CdZn3O4 (cadmium zinc oxide) (P-43m, no. 215) / GW (G₀W₀@PBEsol) / theoretical VBM–CBM gap: 1.11 eV; vs experiment: CdZn3O4 (alloy, P63mc): band gap 2.46 eV (film, near-band-edge luminescence)
WSeS (P-3m1) / GFN1-xTB (tight binding) (remark: doubtful: it relaxed to a cell whose proportions differ from the given one's by over 8%) / theoretical VBM–CBM gap: 1.19 eV; vs experiment: WSeS (P3m1): optical gap 1.84 eV (film, 1 layer, photoluminescence band centre)